Q: What does r²SCAN+D4 give for YCl3 [C2/m, no. 12]?
A: The volume per atom is 31 Å3/atom.
Experimentally, YCl3 (C2/m) has a volume of 31.05 Å³/atom (diffraction).

Task: estimate the revPBE result for klockmannite CuSe.
Answer: cell parameter a 4.065 angstrom and lattice parameter c 17.714 angstrom
In the lab, it shows a = 3.94, c = 17.25 Å (klockmannite, approximately B18 type, subcell; superstructure a'=12a).

Task: estimate the PBE0 result for beta-LiGaO2.
Answer: elastic stiffness coefficient c33 163 GPa, elastic stiffness coefficient c44 54.4 GPa and elastic stiffness coefficient c66 55.5 GPa

Task: estimate the revPBE result for Zr2InC MAX phase.
Answer: cell parameter a 3.381 angstrom and lattice parameter c 15.193 angstrom
When Zr2InC (P63/mmc) is measured, a = 3.34, c = 14.91 Å (MAX phase).

Task: estimate the vdW-DF-cx result for rock-salt SnTe [Fm-3m, no. 225].
Answer: elastic stiffness coefficient c33 137 GPa, elastic stiffness coefficient c44 16.2 GPa and elastic stiffness coefficient c66 16.2 GPa
Experiment gives it a C44 of 9.7 GPa (rock salt, 293 K).

Q: What does r²SCAN+D3 give for pyrite-type RuS2 [Pa-3]?
A: The cell parameter a is 5.608 angstrom.
As measured, RuS2 (Pa-3) has a = 5.611 Å (diffraction).

Q: What does r2SCAN give for C15 ZrV2?
A: The spin moment per V atom is 1.19 Bohr magnetons.

Task: estimate the r²SCAN0 result for Sr(NO3)2 [Pa-3, no. 205].
Answer: low-frequency dielectric constant 5
Measurements on it find a static permittivity of 5.33 (292 K, at 200 kHz).

Task: estimate the PBE result for chalcopyrite AgGaSe2.
Answer: volume per atom 26 Å3/atom
In the lab, it shows a volume of 24.42 Å³/atom (diffraction).

Q: What does B3LYP give for marcasite-type RuSb2?
A: The volume per atom is 22 Å3/atom.
Measurements on it find a volume of 21.05 Å³/atom (diffraction).

Task: estimate the HSE06+D3 result for spinel CdIn2S4.
Answer: calculated minimum direct band gap 2.62 eV
In experiments on it, the smallest direct gap is 2.47 eV (300 K, photovoltaic effect).

Task: estimate the optB86b-vdW result for rock-salt PdH.
Answer: cell parameter a 4.105 angstrom
Experimentally, PdH (Fm-3m) has a = 4.09 Å.

Q: What does PBE+D3 give for La2Ti2O7 [P21, no. 4]?
A: The volume per atom is 13 Å3/atom.
Experimentally, it has a volume of 12.65 Å³/atom (diffraction).

Q: What does r²SCAN+rVV10 give for Sn2P2Se6 [P21/c, no. 14]?
A: The formation energy from the elements is -0.3 eV per atom.

Task: estimate the r²SCANh result for monazite-type LaVO4 (remark: the highest polar mode's).
Answer: transverse optical phonon frequency at the Γ point 902 cm^-1

Q: What does G₀W₀@r²SCAN, plus r²SCAN's shift by spin-orbit coupling give for NaSb [P21/c, no. 14] (geometry from r2SCAN plus rVV10 nonlocal correlation)?
A: The calculated band-gap energy is 1.1 eV.
In the lab, it shows a band gap of 0.8 eV (monoclinic, approximate).